Na2Be4(B2O5)(BO3)2 (P1) by rev-vdW-DF2 -> length of lattice vector a 8.889 angstrom, unit cell dimension b 12.756 angstrom, length of lattice vector c 15.314 angstrom, lattice angle α 89.98 deg, β angle 89.99 deg, unit cell angle ∠(a, b) 69.50 deg
cubic calcium zirconate (Pm-3m) by HSE06 -> length of lattice vector a 4.103 angstrom [experiment: a = 4.02 Å (diffraction)]
B2 IrSc by r2SCANh -> length of lattice vector a 3.206 angstrom [experiment: a = 3.205 Å (CsCl type)]
Yb (Fm-3m) by vdW-DF-cx -> length of lattice vector a 5.066 angstrom [experiment: a = 5.46 Å (fcc, 298 K)]
NiSc (Pm-3m) by r2SCAN0 -> length of lattice vector a 3.138 angstrom [experiment: a = 3.171 Å (polycrystal, X-ray diffraction)]
CsBi4Te6 (C2/m) by revPBE (remark: it relaxed far from the starting structure) -> length of lattice vector a 53.475 angstrom, unit cell dimension b 4.498 angstrom, length of lattice vector c 15.166 angstrom, β angle 98.19 deg [experiment: a = 51.92, b = 4.402, c = 14.512 Å (single crystal, 293 K, single-crystal X-ray diffraction, on the paper's own axes)]
Th3Si2 (P4/mbm) by HSE06 -> length of lattice vector a 7.849 angstrom, length of lattice vector c 4.188 angstrom [experiment: a = 7.841, c = 4.166 Å (tetragonal)]
L12 Pd3Y (Pm-3m) by PBE0 -> length of lattice vector a 4.098 angstrom [experiment: a = 4.076 Å (ordered Cu3Au type)]
D022 vanadium trialuminide by rev-vdW-DF2 -> length of lattice vector a 3.754 angstrom, length of lattice vector c 8.288 angstrom [experiment: a = 3.78, c = 8.321 Å (diffraction)]
RbPb2Cl5 (P21/c) by r2SCANh -> length of lattice vector a 9.007 angstrom, unit cell dimension b 8.068 angstrom, length of lattice vector c 12.609 angstrom, β angle 90.16 deg
Sr2SnSe5 (P21212) by LAK -> length of lattice vector a 12.297 angstrom, unit cell dimension b 17.029 angstrom, length of lattice vector c 8.832 angstrom [experiment: a = 12.057, b = 16.583, c = 8.639 Å (293 K, diffraction, on the paper's own axes)]
NaCl-type uranium nitride by PBE0 -> length of lattice vector a 4.930 angstrom [experiment: a = 4.889 Å (rock-salt, 298 K)]
iron trigallide (FeGa3) (P42/mnm) by vdW-DF-cx -> length of lattice vector a 6.198 angstrom, length of lattice vector c 6.485 angstrom [experiment: a = 6.26, c = 6.58 Å (diffraction)]
rhombohedral SbI3 (R-3) by HSE06 -> length of lattice vector a 7.828 angstrom, length of lattice vector c 22.953 angstrom [experiment: a = 7.485, c = 20.93 Å (trigonal (red), AsI3 type, 298 K, X-ray powder diffraction)]
trirutile zinc antimonate by PBE0 -> length of lattice vector a 4.681 angstrom, length of lattice vector c 9.265 angstrom [experiment: a = 4.66, c = 9.24 Å (tetragonal)]
Cs2In2Te6O16 (P-1) by r2SCAN+D3 -> length of lattice vector a 5.811 angstrom, unit cell dimension b 7.745 angstrom, length of lattice vector c 11.299 angstrom, lattice angle α 79.53 deg, β angle 89.38 deg, unit cell angle ∠(a, b) 69.22 deg
vacancy-ordered double perovskite cesium hexabromostannate (Fm-3m) by HSEsol -> length of lattice vector a 10.826 angstrom [experiment: a = 10.77 Å (K2PtCl6 type)]
phosphoric acid (H3PO4) (P21/c) by RPBE (remark: it relaxed far from the starting structure) -> length of lattice vector a 6.112 angstrom, unit cell dimension b 5.004 angstrom, length of lattice vector c 13.676 angstrom, β angle 95.71 deg
MoNa3O4Cl (P4/nmm) by optB86b-vdW -> length of lattice vector a 7.493 angstrom, length of lattice vector c 5.323 angstrom [experiment: a = 7.494, c = 5.341 Å (296 K, diffraction)]
ilmenite sodium bismuthate (R-3) by HSE06 -> length of lattice vector a 5.561 angstrom, length of lattice vector c 16.096 angstrom [experiment: a = 5.56, c = 16.02 Å (diffraction)]
Ru4LaSb12 (Im-3) by RPBE -> length of lattice vector a 9.455 angstrom [experiment: a = 9.277 Å (single crystal)]
D019 yttrium trialuminide (P63/mmc) by PBEsol -> length of lattice vector a 6.205 angstrom, length of lattice vector c 4.599 angstrom [experiment: a = 6.276, c = 4.582 Å (Ni3Sn type, single crystal, X-ray diffraction)]
strontium tetraborate (SrB4O7) (Pmn21) by HSEsol -> length of lattice vector a 10.644 angstrom, unit cell dimension b 4.392 angstrom, length of lattice vector c 4.200 angstrom [experiment: a = 10.711, b = 4.427, c = 4.235 Å (diffraction, on the paper's own axes)]
B2 HfRu (Pm-3m) by vdW-DF-cx -> length of lattice vector a 3.209 angstrom [experiment: a = 3.225 Å (diffraction)]
α-manganese molybdate (C2/m) by B3LYP -> length of lattice vector a 10.606 angstrom, unit cell dimension b 9.650 angstrom, length of lattice vector c 7.201 angstrom, β angle 105.60 deg [experiment: a = 10.469, b = 9.516, c = 7.143 Å (single crystal, single-crystal X-ray diffraction, on the paper's own axes)]
sodium lutetium sulfide (NaLuS2) (R-3m) by PBE0 -> length of lattice vector a 3.898 angstrom, length of lattice vector c 19.891 angstrom [experiment: a = 3.891, c = 19.85 Å (300 K, diffraction)]
pyrite-type zinc disulfide by vdW-DF2 -> length of lattice vector a 6.190 angstrom [experiment: a = 5.954 Å]
chalcopyrite copper indium telluride by LAK -> length of lattice vector a 6.367 angstrom, length of lattice vector c 12.738 angstrom [experiment: a = 6.179, c = 12.365 Å (chalcopyrite, 298 K)]
chalcopyrite CuInS2 (I-42d) by r2SCANh -> length of lattice vector a 5.517 angstrom, length of lattice vector c 11.137 angstrom [experiment: a = 5.528, c = 11.08 Å (chalcopyrite, 298 K)]
Ag2VI3O11 (Pbca) by PBEsol -> length of lattice vector a 7.009 angstrom, unit cell dimension b 34.271 angstrom, length of lattice vector c 7.813 angstrom
body-centered tetragonal niobium dioxide (I41/a) by r2SCAN0 -> length of lattice vector a 13.686 angstrom, length of lattice vector c 5.917 angstrom [experiment: a = 13.7, c = 5.987 Å (low-temperature tetragonal, 298 K)]
VNa3B6O13 (P212121) by MS2 -> length of lattice vector a 7.663 angstrom, unit cell dimension b 10.173 angstrom, length of lattice vector c 12.540 angstrom [experiment: a = 7.736, b = 10.188, c = 12.57 Å (273 K, diffraction, on the paper's own axes)]